ZnO2 (space group Pa-3), Pb substituting for Zn, 1 in 16 by hybrid DFT (HSE06) => calculated largest energy gap near the Fermi level 3.905 eV, calculated E_LUMO − E_HOMO 3.905 eV [lab value: ZnO2 (Pa-3): band gap 4.6 eV (nanostructure, optical absorption)]
Hf6RuGa2 (space group P-62m) by HSE12s => DOS within ~0.4 eV of E_F 0.772 states/eV per atom
NiPt₅Co₄ (space group No. 123), Mn_Co (site 2 of 2), 25% Mn by PBEsol+DMFT => largest long-lived d-shell local moment in the paramagnetic state 3.885 μB, maximum instantaneous local moment of a d shell 4.001 μB
MoOI₄ (space group No. 1) by hybrid DFT (HSE06) => calculated E_g 0.00 eV
VTi₇CN₇ (space group No. 160) by DFT (r2SCAN) => formation energy -1.75 eV per atom
Ni₄Cu₄Ru (space group No. 139) by MACE-MPA-0 (machine-learned potential) => elastic-constant Debye temperature T_D 402.9 K
TaNa₂CsSeS₃ (space group No. 8) by DFT (r2SCAN) => E_mix (ref. CsNa₂TaS₄ and CsNa₂TaSe₄, both I4̄2m) -1.056 meV atom⁻¹
ZnZr₆Sb₂ (space group No. 189), (101̄0) surface plane, 19.8 Å film by r2SCAN+SOC => work function 3.66 eV
C3N (space group Cmmm), neutral C vacancy (site 1 of 2), 32-atom cell, C-rich by r2SCAN+D3(BJ) => defect formation enthalpy ΔH_f 7.94 eV
YPdAuAg (space group I-4m2), (100) surface, 8.3 Å film by hybrid DFT (HSE06) => calculated E_g 0.00 eV
tantalum pentoxide (space group No. 59), Ge_O (site 1 of 3), 10% Ge by WC => largest single-site spin moment (m_max) 0.001 μB
Au2In2Bi (space group Cmc21) by hybrid DFT (HSE06) => DOS within ~0.2 eV of E_F 0.279 states/eV per atom